r²SCAN run on CuBi2ReO6 [No. 12] finished: enthalpy of formation = -1.19 eV atom⁻¹
LC-ωPBE+SOC run on bixbyite Al2O3 (remark: without LO-TO splitting) finished: highest phonon wavenumber at q = 0 (without LO–TO splitting) = 835 cm-1; vs experimental value: Al2O3 (corundum, R-3c): highest zone-centre phonon 751 cm⁻¹ (ceramic, Raman backscattering)